DFT results

cubic intermetallic Ir₇Ga (Fm3̄m, #225) by rev-vdW-DF2 => bulk modulus 333 GPa
cubic intermetallic TiAg (Pm3̄m, #221) by LDA => electronic DOS in a window of about ±0.2 eV centered on the Fermi energy 1.139 states/eV per atom, average electron speed at the Fermi level 2.683 10⁵ m/s, spin polarization near EF 3.25 %, maximum local spin moment 0.786 μB, relative total energy (P4/mmm phase taken as zero) 90.22 meV per atom
Sc2GaF9 (P-3m1), -1.2% uniaxial strain along [0001] by r2SCAN => calculated energy gap 7.2 eV
Ag2CaGe (Fm-3m) by r2SCAN => formation energy -0.2 eV/atom
tetragonal intermetallic YHg₂Al₂ (I4/mmm, #139) by PET-MAD-S 1.6 (machine-learned potential) => bulk modulus 90 GPa
LuClAt2 (R3m) by r²SCAN+rVV10 => formation energy -1.7 eV/atom
A15 iron by r2SCAN => atomic volume 12 A^3/atom; vs observed: Fe (Im-3m): volume = 11.76 Å³/atom (298 K, diffraction)
hexagonal intermetallic RuCo₇ (P6̄m2, #187) by PBEsol+DMFT => calculated energy gap 0.0 eV
trigonal NbVS₂Se₂ (P3̄m1, #164) by r²SCAN+rVV10 => bulk modulus 42 GPa
rhombohedral ordered Ga₀.₇₅Al₀.₂₅P₀.₂₅Sb₀.₇₅ (R3m, #160) by OFR2 (remark: doubtful: it includes the strain energy of another functional's geometry) => formation energy -0.2 eV/atom
cubic CdCu₃O₄ (cadmium copper oxide) (Pm3̄n, #223) by SevenNet-l3i5 (machine-learned potential) (remark: without LO-TO splitting) => highest Γ-point phonon frequency 471 cm^-1
cubic Xe (xenon) (Fm3̄m, #225) by r²SCAN+D3(BJ)-ATM+SOC => atomic volume 62 A^3/atom
trigonal Ga₃B₃As₄Bi₂ (P3m1, #156) by SevenNet-l3i5 (machine-learned potential) => G_Hill 23.93 GPa, isotropic Young's modulus in the Voigt–Reuss–Hill (VRH) scheme 64.24 GPa, C11 111.6 GPa, C12 48.72 GPa, C13 47.64 GPa, C33 101.5 GPa
rhombohedral VPbO₂ (vanadium lead oxide) (R3̄m, #166) by r²SCAN+SOC => electronic DOS in a window of about ±0.2 eV centered on the Fermi energy 0.554 states/eV per atom, maximum local spin moment 1.721 μB, largest single-atom μ_orb (magnitude) 0.031 μB
tetragonal PbCa₂NP (P4/mmm, #123) by RPA@r²SCAN => formation energy -0.5 eV/atom
AlNi2Cu5 (C2/m) by PBEsol => atomic volume 11 A^3/atom